[DFT (LDA)] orthorhombic Hf-V-Re compound HfVRe [Imma, no. 74]: density of states within about 0.2 eV of the Fermi level = 0.524 states/eV per atom
[DFT (LDA)] tetragonal lead zirconium oxide (PbZrO3) [P4mm, no. 99]: calculated band gap = 2.13 eV
[DFT (LDA)] 1T-Se2Ta [P-3m1, no. 164], biaxially strained by -0.75% in the (0001) plane: density of states within about 0.2 eV of the Fermi level = 0.457 states/eV per atom, mean Fermi velocity = 6.241 10⁵ m/s, energy relative to the unstrained cell = 1.366 meV/atom, mean in-plane stress, positive in tension = -1.347 GPa
[DFT (PBE)] orthorhombic rubidium chromium phosphide (Rb7CrP4) [Pmn21, no. 31]: largest spin moment on one atom = 1.050 μB
[PET-MAD-S 1.6 (machine-learned potential)] trigonal AsB3NSb [P3m1, no. 156] (remark: without LO-TO splitting): highest zone-center phonon = 1177 cm-1
[DFT (PBE)] monoclinic V-Co-Ni-Al compound VCo4Ni3Al18 [Cm, no. 8]: largest spin moment on one atom = 0.000 μB
[DFT (PBE)] orthorhombic terbium nickel boride (Tb4Ni13B4) [Cmmm, no. 65]: formation energy = -0.38 eV/atom
[HSE06@PBE] 4H-S2Sn [P63mc, no. 186]: calculated band gap = 1.88 eV [lab value: band gap 2.22 eV (4-layer polytype, optical absorption)]
[PBE+D3] hexagonal O2Si [P6222, no. 180] (remark: doubtful: it includes the strain energy of another functional's geometry): energy relative to the P6422 structure = 0.01 meV/atom
[MACE-MPA-0 (machine-learned potential)] orthorhombic rubidium lanthanum zirconium oxide (RbLaZr2O6) [Amm2, no. 38]: lowest optical phonon at the zone centre (negative if imaginary) = -36.26 cm⁻¹
[PBE+D3(BJ)] ZrPtSe4 [P-3m1]: density = 7.497 g/cm³, mean distance to the nearest neighbour = 2.602 Å, lattice constant a = 3.729 Å, lattice constant c = 11.07 Å, mean distance from the Zr site to its 6 nearest neighbours = 2.689 Å
[DFT (r2SCAN)] rhombohedral C3Hf2Pb3Sn2 [R3m, no. 160], P = 2 GPa: density of states within about 0.2 eV of the Fermi level = 0.466 states/eV per atom
[DFT (PBEsol)] marcasite-type RuSb2, biaxially strained by -1.5% in the (100) plane (remark: without LO-TO splitting): highest zone-center phonon = 256 cm-1
[DFT (PBE)] monoclinic hafnium niobium oxide (HfNbO4) [P21/m, no. 11]: density = 8.266 g/cm³, mean distance to the nearest neighbour = 2.065 Å, lattice constant a = 5.362 Å, lattice constant b = 3.339 Å, lattice constant c = 7.851 Å, β of the conventional cell = 106.5 °
[DFT (PBE)] tetragonal HfO8Si2Sn [I-4m2, no. 119]: elastic constant C13 = 138.2 GPa, elastic constant C33 = 435.9 GPa, elastic constant C44 = 91.96 GPa
[DFT (PBEsol)] BiSbSe3, sheet, -1.2% biaxial strain in its plane (remark: doubtful): hole mass (harmonic mean over directions) = 1.211 m_e
[DFT (r2SCAN)] monoclinic ordered Ta0.25Nb0.75C [C2/m, no. 12], P = 1.5 GPa: lattice constant a = 10.48 Å, lattice constant b = 3.161 Å, lattice constant c = 5.477 Å, density = 9.434 g/cm³, mean distance to the nearest neighbour = 2.228 Å, shortest distance from Ta to its first shell of neighbours = 2.222 Å
[DFT (PBE)] trigonal palladium nickel telluride (Pd5NiTe6) [P-3m1, no. 164], -2.25% strain along [0001], no Poisson relaxation: density of states within about 0.4 eV of the Fermi level = 0.571 states/eV per atom, energy relative to the unstrained cell = 5.160 meV/atom, uniaxial stress, positive in tension = -3.545 GPa
[DFT (LDA)] bismuth iodide (BiI3), 2D slab: ionization potential = 6.56 eV
[DFT (PBEsol)] trigonal yttrium zinc silicide (YZn2Si2) [P-3m1, no. 164]: formation energy = -0.31 eV/atom
[HSE06@PBE] rhombohedral O12S3Sn2 [R-3, no. 148], biaxially strained by -3% in the (0001) plane: calculated band gap = 4.41 eV
[DFT (PBEsol)] orthorhombic vanadium tin sulfide (VSnS4) [Cmmm, no. 65], P = 3 GPa: lattice constant a = 7.929 Å, lattice constant b = 7.968 Å, lattice constant c = 3.709 Å, density = 4.222 g/cm³, mean distance to the nearest neighbour = 2.350 Å
[DFT (PBE)] rhombohedral Co-Cu compound Co2Cu3 [R-3m, no. 166]: formation energy = 0.12 eV/atom
[MACE-MPA-0 (machine-learned potential)] tetragonal lanthanum ruthenium aluminum oxide (La2RuAlO6) [I4/m, no. 87], biaxially strained by -0.75% in the (001) plane: energy relative to the unstrained cell = 1.145 meV/atom, mean in-plane stress, positive in tension = -2.069 GPa
[DFT (PBE)] titanium chloride (TiCl3), 2D slab: largest spin moment on one atom = 0.753 μB
[DFT (PBEsol)] tetragonal Fe-Co-Ga compound FeCoGa2 [P4/mmm, no. 123], uniaxial [110] strain of -3.6%: density of states within about 0.2 eV of the Fermi level = 0.744 states/eV per atom, mean Fermi velocity = 2.655 10⁵ m/s, spin polarisation near the Fermi level = -51.33 %, largest spin moment on one atom = 0.518 μB, uniaxial stress, positive in tension = -9.948 GPa
[rSCAN] cubic N4Si3: calculated smallest direct gap = 3.989 eV [lab value: band gap 5.05 eV (γ, spinel, direct)]
[DFT (PBEsol)] hexagonal diamond Si [P63/mmc]: shear modulus (Hill average) = 60.17 GPa, Young's modulus (Hill average) = 148.7 GPa, elastic constant C11 = 184.6 GPa, elastic constant C12 = 55.18 GPa, elastic constant C13 = 38.43 GPa [lab value: Si (Fd-3m): shear modulus 65.97 GPa (298 K), Young's modulus 165 GPa (bulk)]
[DFT (PBEsol)] monoclinic magnesium cadmium zinc oxide (MgCdZn2O4) [Pm, no. 6]: transverse speed of sound in a polycrystal = 2.471 km/s, elastic Debye temperature = 354.4 K
[DFT (PBEsol)] cubic Mo-Ni-Sn compound MoNi2Sn [Fm-3m, no. 225]: density of states within about 0.2 eV of the Fermi level = 1.102 states/eV per atom, mean Fermi velocity = 2.287 10⁵ m/s, spin polarisation near the Fermi level = 33.92 %, largest spin moment on one atom = 0.746 μB
[DFT (PBEsol)] cubic Li-Ag-Ga compound LiAgGa2 [Fm-3m, no. 225] (remark: doubtful): mean Fermi velocity = 11.58 10⁵ m/s
[PET-OMat-S (machine-learned potential)] RuNiAl2 [P4/mmm], -3% biaxial strain in the (001) plane (remark: without LO-TO splitting): highest zone-center phonon = 364 cm-1